Compound; Space group; Case; Theory; Result; experiment
Ag2Zn3; Immm; -; r2SCAN; "real part of the dielectric function at 633 nm -22; imaginary part of the relative permittivity at 633 nm 13"; -
Fr₂PuI₆ (francium plutonium iodide); Fm-3m; -; r2SCAN+rVV10; "dNN(Pu–I) 2.99 angstrom; dNN(Fr–I) 4.18 angstrom"; -
monoclinic lithium metaborate; -; -; HSE06; computed Eg 7.46 eV; optical gap 7.56 eV (vacuum-UV transmission cutoff)
intermetallic Nb₂PtSn; P4/mmm; -; r2SCAN; "ε2^inter(3 eV) 12; ε2^inter(5 eV) 12"; -
BaSr7Mn2Ti6O24; Amm2; -; r2SCAN+U; net spin moment 0.00 μB per atom; -
FeCrO4F; C2/c; -; r2SCAN+U shifted to the HSE06 gap; "static index of refraction (electronic only) 2.18; high-frequency dielectric constant 4.77; real part of the complex refractive index at 589 nm 2.33; birefringence Δn at long wavelengths 0.163; birefringence at a wavelength of 589 nm 0.213; Abbe number (νd) 9.7"; -
intermetallic LaIr; Pnma; 193Ir Mössbauer effect; r2SCAN; isomer shift (IS) at the Ir site relative to Ir metal 2.17 mm/s; -
BaSr₃Ti₄O₁₂ (barium strontium titanium oxide); I4mm; -; r2SCAN; "slope of Eg versus pressure 5.3 meV/GPa; computed band gap volume deformation potential -0.77 eV; bulk modulus −V(∂P/∂V) 146 GPa"; -
Nb2Rh2Pd; C2/m; -; r2SCAN; "ε2^inter(3 eV) 25; ε2^inter(5 eV) 10"; -
VRuP₂ (vanadium ruthenium phosphide); Pmc2₁; -; r2SCAN; "dNN(Ru–P) 2.34 angstrom; dNN(V–P) 2.36 angstrom"; -
LiFeI4; P-42c; -; r2SCAN+U+rVV10; Fe spin moment magnitude (with SOC) 3.82 μ_B; -
Cu₂LaSb₂O₄Se₂; I4/mmm; -; r2SCAN+rVV10; computed fundamental gap including spin–orbit effects 0.00 eV; -